First-principles data

PET-OMat-S (machine-learned potential) run on ordered GaP0.5As0.25Sb0.25 (P3m1) finished: ΔHf = -0.27 eV/atom
PBEsol run on V2Cu (P21/m) finished: bulk modulus K = 188 GPa
r2SCAN run on IrCuAl6 (P4/mmm) finished: mass density = 6.033 g/cc, average nearest-neighbor distance = 2.710 Å, length of lattice vector a = 5.438 Å, lattice constant c = 3.888 Å, average distance from the Ir site to its 12 nearest neighbors = 2.735 Å
SCAN0 run on NaKSe (R-3m) finished: theoretical energy band gap = 3.24 eV
r2SCAN run on Mg4CuGa (I422), biaxial ε∥ = -3%, (100) plane finished: volume = 18.5 Å³/atom
HISS run on MnAl2Te4 (I-42m) finished: magnetization M = 0.00 Bohr magnetons per atom
LDA run on ordered SnS0.5Se1.5 (C2/m) (remark: doubtful: it includes the strain energy of another functional's geometry) finished: ΔHf = -0.39 eV/atom
HSE06 run on CaMoN2 (P63/mmc) finished: theoretical energy band gap = 0.56 eV
MS1 run on Na2TaBiO6 (Fm-3m) finished: theoretical minimum vertical band gap = 1.174 eV
HSE12 run on Ag2HgGeSe3Te (Cm) finished: theoretical minimum vertical band gap = 0.769 eV, hole effective mass (harmonic mean over directions) = 0.223 m0
r2SCAN run on InGeGaTe3 (I4mm), -1% biaxial strain in the (100) plane finished: total energy per atom referenced to zero strain = 1.040 meV per atom, half-trace of the in-plane stress tensor (compression negative) = -0.643 GPa
r2SCAN run on alpha-cristobalite SiO2, biaxial ε∥ = +1%, (100) plane finished: volume = 14.7 Å³/atom [observed: unstrained SiO2 (P41212): volume 14.35 Å³/atom (diffraction)]
HSE06 run on SrInAlGe2 (P3m1) finished: density of states within about 0.2 eV of the Fermi energy = 0.057 states/eV per atom
r2SCAN run on ordered W0.375Mo0.625 (P4/mmm), in the unit cell of W3Cr5 finished: density of states within about 0.2 eV of the Fermi energy = 0.457 states/eV per atom
r2SCAN run on HfZrCo2Zn (Imm2), +0.75% uniaxial strain along [010] finished: theoretical energy band gap = 0.00 eV
r2SCAN run on Ba4AsTe2I (I4/mmm) finished: hole effective mass (harmonic mean over directions) = 0.566 m0
rVV10 run on BaAl2SnO6 (P-3m1) finished: ΔHf = -2.44 eV/atom
r²SCAN+D3(BJ) run on Bi2Sb2S3Te3 (R-3m), +2.25% shear strain between [1-100] and [0001] (remark: without LO-TO splitting) finished: maximum zone-center phonon frequency (no LO-TO splitting) = 244 1/cm
r²SCAN+SOC run on La2Ir (Pnnm) finished: ΔHf = -0.65 eV/atom
r2SCAN run on HgZnSe2 (P-4m2), at 6 GPa finished: length of lattice vector a = 4.039 Å, lattice constant c = 5.847 Å, mass density = 7.381 g/cc, average nearest-neighbor distance = 2.448 Å, shortest Se–neighbor distance in the first coordination shell = 2.399 Å, longest Se–X distance (X = first-shell neighbor) = 2.594 Å
r2SCAN run on L12 CrNi3, under uniaxial strain of +1% in the [001] direction finished: density of states within about 0.2 eV of the Fermi energy = 1.070 states/eV per atom, Fermi-surface average of vF = 2.142 10⁵ m/s, spin polarisation near the Fermi level = 80.18 %, maximum local spin moment = 2.672 μB, total energy per atom referenced to zero strain = 0.405 meV per atom, uniaxial stress (+ tensile, − compressive) = 1.363 GPa
r²SCAN+SOC run on ordered CsPbI2.5Br0.5 (Amm2) finished: theoretical energy band gap = 0.88 eV
r2SCAN run on IrRhIn2 (Pmmm) finished: density of states within about 0.2 eV of the Fermi energy = 0.300 states/eV per atom, Fermi-surface average of vF = 6.807 10⁵ m/s, polarization-averaged intraband plasma energy = 5.331 eV, orientationally averaged ρλ figure of merit = 14.47 10⁻¹⁶ Ω m²
r2SCAN run on Ga2AlP3 (I-4m2), at 6 GPa finished: lowest Γ-point phonon frequency excluding acoustic modes (imaginary reported as negative) = 101.5 1/cm, average κL at room temperature = 60.56 W/(m·K), κph(300 K) perpendicular to the c axis = 64.62 W/(m·K), isotropic average of the lattice thermal conductivity tensor at room temperature in the absence of isotopic disorder = 62.45 W/(m·K)